DFT results

simple cubic elemental selenium in Pm-3m by DFT-r2SCAN => atomic volume 22 Å³ per atom [measured: Se (P21/c): volume 29.81 Å³/atom (299 K, diffraction)]
MoFeB in P-62m, on the lattice of NbFeB by revPBE (remark: doubtful) => maximum atom-resolved spin moment 1.240 μB